DFT results

According to CHGNet 0.3.0 (machine-learned potential), NbHfO4 [I41/a, No. 88] has a mean atomic volume of 11.2 Å³/atom.

According to PET-OMAD-S (machine-learned potential), Ge3P4 [P63/m, No. 176] has a mean atomic volume of 22.8 Å³/atom.

According to optB88-vdW, Pd2SrAs2 [I4/mmm, No. 139] has a mean atomic volume of 20.8 Å³/atom.

At the MACE-MPA-0 (machine-learned potential) level, TiGeSi2N4O2 [P1, No. 1] shows a mean atomic volume of 13.5 Å³/atom.

At the MACE-MPA-0+D3(BJ) (machine-learned potential) level, Ga4TeSSe2 [P3m1, No. 156] shows a mean atomic volume of 25.0 Å³/atom.

At the revPBE level, W3NbO8 [C222, No. 21] shows a mean atomic volume of 11.4 Å³/atom.

According to MACE-MPA-0 (machine-learned potential), W2VGe6 [C2/m, No. 12] has a mean atomic volume of 15.2 Å³/atom.

At the PET-OMAD-S (machine-learned potential) level, SnRb2Br3I3 [Fmm2, No. 42] shows a mean atomic volume of 37.9 Å³/atom.

At the revPBE level, AlInO3 [R3c, No. 161] shows a mean atomic volume of 10.8 Å³/atom.

At the WC level, Cd4SeS3 [P-43m, No. 215] shows a mean atomic volume of 25.3 Å³/atom.

At the rev-vdW-DF2 level, Nb2InScS4Se4 [Cm, No. 8] shows a mean atomic volume of 22.9 Å³/atom.

At the SevenNet-0 (machine-learned potential) level, Cu2BrI [P3m1, No. 156] shows a mean atomic volume of 25.5 Å³/atom.

At the DFT-LDA level, Bi2Sb2S3Se3 [Cm] shows a mean atomic volume of 24.8 Å³/atom.

At the GGA-PBEsol level, TlNaGeF6 [F-43m, No. 216] shows a mean atomic volume of 15.8 Å³/atom.

At the PET-OMat-S+D3(BJ) (machine-learned potential) level, SnTiSr2O6 [I4/m, No. 87] shows a mean atomic volume of 12.7 Å³/atom.

At the r2SCAN+D4 level, ZnCd3O4 [C2/m, No. 12] shows a mean atomic volume of 12.1 Å³/atom.

At the GGA-PBE level, GaSc3N4 [Pm-3m, No. 221] shows a mean atomic volume of 11.2 Å³/atom.

According to GGA-PBE, CuCoSi2 [Pmn21, No. 31] has a mean atomic volume of 12.6 Å³/atom.

According to r²SCAN, AlGaN2 [P3m1, No. 156] has a mean atomic volume of 10.9 Å³/atom.

According to MACE-MPA-0 (machine-learned potential), WC-type CrC [P-6m2, No. 187] has a mean atomic volume of 8.2 Å³/atom.

According to GGA-PBEsol, Zr3Ti5N4 [Amm2] has a mean atomic volume of 13.4 Å³/atom.

According to PET-MAD-S 1.6 (machine-learned potential), PbSi5Ge4C2 [Cm, No. 8] has a mean atomic volume of 18.7 Å³/atom.

At the PET-OMAD-S (machine-learned potential) level, Sb2Ga2YN5 [I-4m2, No. 119] shows a mean atomic volume of 15.1 Å³/atom.

As measured, IrSn (P63/mmc) has a volume of 19.05 Å³/atom (diffraction). According to PET-OMat-S (machine-learned potential), NiAs-type IrSn [P63/mmc] has a mean atomic volume of 19.9 Å³/atom.